Computed values

DFT (PBEsol) gives AgNaCl2 (#115) a calculated energy gap of 2.3 eV.
HISS predicts that NbTaP2O10 (#38) has a calculated energy gap of 5.4 eV.
vdW-DF-cx predicts that NbRu2Al (Fm-3m) has a calculated energy gap of 0.0 eV.
vdW-DF-cx gives Ge9C (#160) (under uniaxial strain of +1.6% in the [0001] direction) a calculated energy gap of 0.0 eV.
r²SCAN+rVV10 gives VWS2Se2 (Cm) (on the lattice of MoWS2Se2) a calculated energy gap of 0.0 eV.
DFT (PBEsol) predicts that Hf3CO2 (#139) has a calculated energy gap of 0.0 eV.
DFT-LDA gives Hf2TiSe3Te3 (P3m1) (+4.5% uniaxial strain along [11-20]) a calculated energy gap of 0.0 eV.
HSE06+D3(BJ) gives tungstenite (tungsten(IV) sulfide) (#194) (under uniaxial strain of +2% in the [11-20] direction) a calculated energy gap of 1.5 eV. In experiments on unstrained WS2 (P63/mmc), the band gap is 1.35 eV (indirect, bulk).
v2-sregTM gives BiAlSe (#11) (+2.4% uniaxial deformation along [010], cell otherwise fixed) a calculated energy gap of 0.9 eV.
HSE06+D3(BJ) predicts that silicon monophosphide (#164) (under biaxial strain of +2% in the (0001) plane, other dimensions fixed) has a calculated energy gap of 1.0 eV. Measurements on unstrained SiP (Cmc21) find a band gap of 1.71 eV.
HSE06 hybrid DFT predicts that ZnHgMg2Te4 (#160) has a calculated energy gap of 1.4 eV.
HISS gives AuSH (#2) a calculated energy gap of 1.5 eV.
HSE12s gives GaP (Fm-3m) (on the lattice of InP) a calculated energy gap of 0.0 eV. Experiment gives unstrained GaP (phase not stated) a band gap of 2.26 eV (indirect, approximate).
r2SCAN meta-GGA gives CaZrIr2 (P4/mmm) (-4.5% biaxial strain in the (001) plane, other dimensions held) a calculated energy gap of 0.0 eV.
r²SCAN+D4 gives ZnAuCsSe2 (#67) (+3.38% [001]/[100] shear strain) a calculated energy gap of 2.2 eV.
HSE06 hybrid DFT predicts that tetragonal caesium azide has a calculated energy gap of 5.4 eV.